Calculated properties

Formula; Space group; System; Theory; Remark; Result; measured
chalcopyrite CuGaTe2; I-42d; -; PBE; -; formation energy from the elements -0.30 eV atom⁻¹; formation enthalpy = -168.2 kJ/mol
YLuS3 (yttrium lutetium sulfide); R32; -; PBE; -; orientationally averaged effective hole mass (harmonic average) 0.606 mₑ; -
intermetallic CaMg2Bi2; P-3m1; (11-20) facet, 4.7 Å thick layer; PBEsol; -; surface energy per unit area 0.54 J m⁻²; -
Cd5SSe4; Imm2; neutral missing Cd atom (next to 4 Se), 30-atom supercell, referenced to the pure elements; r²SCAN+D3(BJ)-ATM; doubtful: it includes the strain energy of another functional's geometry; E_f 3.97 eV; -
WMoS2Se2; P3m1; neutral missing S atom (next to 3 Mo), 24 atoms/cell; HSE06; -; "calculated largest energy gap near the Fermi level 0.410 eV; calculated energy separation between the highest filled and lowest empty states 0.410 eV"; WMoS2Se2 (alloy, P63/mmc): optical gap = 1.74 eV (nanostructure, UV-Vis absorbance)
Hf3TiSi2Ge2; Fmmm; -; PBEsol; -; average volume per atom 17.0 Å³/atom; -
BiSeI; Pnma; substitutional Pb on the Bi site, 1/8 substitution; LDA; doubtful; "cell spin magnetic moment 0.001 μ_B; largest local magnetic moment (spin contribution) 0.000 μ_B"; -
GeSi3; R3m; (11-20) facet, film thickness: 3.9 Å, termination: H; PBEsol; -; calculated electronic band gap 2.05 eV; -
SnGeSb2; R3m; (11-20) surface, 7.3 Å film; LDA; doubtful; electronic DOS in a window of about ±0.2 eV centered on the Fermi energy 0.324 states/eV per atom; -
Si4C3Ge; Amm2; neutral Ge self-interstitial, 48-atom supercell, referenced to the pure elements; r²SCAN+rVV10; doubtful: it includes the strain energy of another functional's geometry; E_f 4.83 eV; -
InAlN2 (indium aluminum nitride); I-42d; (110) facet, 10.0 Å thick layer; PBE0@PBE; -; calculated electronic band gap 2.80 eV; Al0.5In0.5N (alloy, wurtzite, P63mc): optical gap = 2.56 eV (film, sputtered on sapphire, degenerate n-type 10^20-10^21 cm-3, Burstein-Moss shifted)
ZrSSe; Cm; sheet, 2 layers; rVV10; -; E_vac − E_CBM 5.35 eV; -
SnGeO2; P4/nmm; neutral Li in an interstitial position, 32-atom supercell, referenced to the pure elements; r²SCAN+rVV10; doubtful; E_f 0.77 eV; -
Li2CSe3; P63/mcm; -; AM05; -; electronic DOS in a window of about ±0.4 eV centered on the Fermi energy 0.178 states/eV per atom; -
NaCl-type CeTe; -; -; PBEsol; -; formation energy from the elements -1.31 eV atom⁻¹; formation enthalpy = -72 kcal/mol (298 K)
Ca2CuO3 (calcium copper oxide); Immm; -; PBEsol; -; electronic DOS in a window of about ±0.2 eV centered on the Fermi energy 0.117 states/eV per atom; -